Computed values

Sc4Pd4Ag3Au in Imm2, no. 44 by r2SCAN meta-GGA -> volume 18 A^3/atom
Rb2NaP in P63/mmc, no. 194, +0.75% (0001) biaxial strain by rSCAN -> volume 34 A^3/atom
Sr2CuAg in P4/mmm, no. 123 by r2SCAN meta-GGA -> DOS near E_F (about ±0.2 eV) 0.748 states/eV per atom, mean Fermi velocity ⟨v_F⟩ 5.046 10⁵ m/s, intraband plasma frequency ω_p (isotropic average) 5.429 eV, Drude plasma frequency for light polarized in the basal plane 5.394 eV, Drude plasma energy ħω_p along the c axis 5.499 eV, direction-averaged resistivity scaling figure of merit (ρ_0λ) 11.56 10⁻¹⁶ Ω m²
BaCo2F6 in P-31m, no. 162, +2.4% strain along [11-20], no Poisson relaxation by r2SCAN meta-GGA -> maximum site-projected spin moment 2.704 μ_B, strain energy 2.631 meV per atom, uniaxial stress σ (positive in tension) 2.241 GPa
Ra2YPO6 in Fm-3m, no. 225 by DFT-LDA (remark: doubtful: it includes the strain energy of another functional's geometry) -> ΔE_f -3.1 eV per atom
YNi2Ga in P63/mmc, no. 194 by DFT-LDA -> DOS near E_F (about ±0.2 eV) 0.577 states/eV per atom
Au2ZnGeS4 in I-42m, no. 121 by r2SCAN+SOC -> calculated energy gap 0.0 eV
CaAl2C2 in P-3m1 by PET-MAD-S 1.6 (machine-learned potential) -> volume 13 A^3/atom
CdPbTeO6 in P312 by DFT (PBEsol) (remark: without LO-TO splitting) -> top zone-centre optical mode 641 cm⁻¹
MnRh2Ga in Fm-3m, no. 225 by HSE06 hybrid DFT -> lowest zone-center optical phonon frequency (negative if imaginary) 192.2 cm⁻¹
rock-salt HfN, -1% (111) biaxial strain by r2SCAN meta-GGA -> unit-cell edge length a 4.508 Å, ρ 13.96 g/cm^3, mean nearest-neighbour distance 2.254 Å, minimum first-shell distance around Hf 2.254 Å, longest Hf–neighbour distance in the first coordination sphere 2.254 Å, out-of-plane strain normal to (111) 0.863 %; vs measured: unstrained HfN (Fm-3m): a = 4.527 Å (powder X-ray diffraction), density = 14 g/cm³ (theoretical density)
SrBiPO6 in P312, no. 149 by DFT (PBEsol) -> Voigt–Reuss–Hill shear modulus 47.57 GPa, Young's modulus E in the Hill approximation 123.9 GPa, C11 232.4 GPa, C12 120.8 GPa, C13 51.16 GPa
K2YBiS4 in P2/m, no. 10, +2.25% strain along [100], no Poisson relaxation by PET-OMAD-S (machine-learned potential) -> lowest zone-center optical phonon frequency (negative if imaginary) 58.19 cm⁻¹
WRu2Ni in P4/mmm by HSE06 hybrid DFT (remark: without LO-TO splitting) -> top zone-centre optical mode 256 cm⁻¹
In5AlN3P3 in P3m1, no. 156, [0001]–[1-100] shear strain: +3.6% by PET-OMat-S (machine-learned potential) -> lowest zone-center optical phonon frequency (negative if imaginary) 34.18 cm⁻¹
ZnCd2HgS4 in P-42m, no. 111 by r2SCAN meta-GGA -> ΔE_f -0.7 eV per atom
OsSi4P4 in P1, +3% uniaxial strain along [010], other dimensions held by r2SCAN meta-GGA -> lowest zone-center optical phonon frequency (negative if imaginary) 180.8 cm⁻¹, mean electronic dielectric constant ε_∞ 13.22, zero-frequency electronic refractive index (directional average) 3.636
BaPdNiAl in R3m, no. 160 by MACE-MPA-0 (machine-learned potential) -> volume 23 A^3/atom
rhombohedral BaBiO3 in R-3, no. 148 by vdW-DF2 -> volume 18 A^3/atom; vs measured: volume = 16.52 Å³/atom (diffraction)
Ti2Pt2S6TeSe in Cm by r2SCAN+D3(BJ) -> ΔE_f -0.9 eV per atom
In2AlP2As in I-4m2, at 1 GPa by DFT (PBEsol) -> calculated energy gap 0.9 eV
Pb4CdSe2Te3 in R3m by DFT-LDA -> calculated energy gap 0.4 eV
IrAlO4 in I41md, no. 109 by SevenNet-l3i5 (machine-learned potential) -> volume 10 A^3/atom
Pd3O8 in R-3, no. 148 by DFT (PBEsol) (remark: without LO-TO splitting) -> top zone-centre optical mode 888 cm⁻¹
ScNi6P4 in P-6m2, no. 187 by DFT (PBEsol) -> C33 305.6 GPa, C44 72.84 GPa, VRH Poisson's ratio 0.335, longitudinal sound speed in the polycrystalline material 6.647 km/s, polycrystalline shear wave velocity 3.312 km/s, elastic Debye temperature θ_D 488.5 K
CuPt-ordered GaAlAs2 in R3m, no. 160, external pressure of 0.5 GPa by DFT-LDA -> volume 22 A^3/atom
Ba2LaAsO6 in C2/m, no. 12 by DFT (PBEsol) -> Voigt–Reuss–Hill shear modulus 62.03 GPa, Young's modulus E in the Hill approximation 162.0 GPa, VRH Poisson's ratio 0.305, longitudinal sound speed in the polycrystalline material 5.781 km/s, polycrystalline shear wave velocity 3.060 km/s
HfTeH2 in I4mm, no. 107 by TASK -> directional harmonic mean hole mass ⟨1/m_h*⟩⁻¹ 0.370 m_e
SrCa3Mg2Se6 in C2, no. 5 by DFT (PBEsol) -> mean electronic dielectric constant ε_∞ 6.110, zero-frequency electronic refractive index (directional average) 2.472
Zr6NiGa2 in P-62m, no. 189 by HSE12s (remark: doubtful: the k-mesh, or the interpolation on it, may be too coarse) -> DOS near E_F (about ±0.2 eV) 0.943 states/eV per atom
Al4BiAsSb2 in R3m, no. 160 by rev-vdW-DF2 -> calculated energy gap 0.0 eV
Be2PN3 in Cmc21, no. 36 by r2SCAN meta-GGA -> ΔE_f -1.2 eV per atom